Simulation summary

Zn5S4Se in #160, under uniaxial strain of -0.5% in the [1-100] direction by GGA-PBEsol → atomic volume 19.8 Å3/atom
sodium orthothioborate in #15 by LDA → atomic volume 19.2 Å3/atom; vs experimental value: volume = 20.90 Å³/atom (diffraction)
Cd2OTe in #156, under 2 GPa pressure by GGA-PBE → atomic volume 24.4 Å3/atom
B2 MgAu in #221 by r²SCAN → atomic volume 17.4 Å3/atom; vs experimental value: volume = 17.31 Å³/atom (diffraction)
TiCrC2 in R-3m by GGA-PBE (remark: doubtful) → atomic volume 9.2 Å3/atom
Cd-Mg compound CdMg in #187 by GGA-PBE → atomic volume 22.2 Å3/atom; vs experimental value: CdMg (Pmma): volume = 21.31 Å³/atom (diffraction)
AgGaOS in #156 by GGA-PBEsol → atomic volume 16.3 Å3/atom
tungsten molybdenum chromium nitride W2MoCrN4 in #164, under uniaxial strain of -1% in the [0001] direction by GGA-PBEsol (remark: doubtful) → atomic volume 9.4 Å3/atom
Ho2MnSi3 in P6/mmm by GGA-PBE → atomic volume 18.6 Å3/atom
cesium copper cobalt fluoride Cs2CuCoF6 in #225 by PET-OMat-S (machine-learned potential) → atomic volume 15.6 Å3/atom
NaAgSc2Te2Se2 in #123 by GGA-PBE → atomic volume 24.3 Å3/atom
zirconium cobalt bismuth antimonide Zr4Co4BiSb3 in #215 by GGA-PBE → atomic volume 19.2 Å3/atom
Ba4Ti3O10 in Cmce by SevenNet-l3i5 (machine-learned potential) → atomic volume 14.4 Å3/atom
W-Nb-Co compound WNbCo6 in #123, +3.6% (001) biaxial strain by r²SCAN → atomic volume 11.9 Å3/atom
B2 TiRu, under uniaxial strain of +1.2% in the [110] direction by r²SCAN → atomic volume 14.5 Å3/atom; vs experimental value: unstrained TiRu (Pm-3m): volume = 14.42 Å³/atom (diffraction)
theta-tantalum(III) nitride by GGA-PBE → atomic volume 10.9 Å3/atom; vs experimental value: volume = 10.78 Å³/atom (diffraction)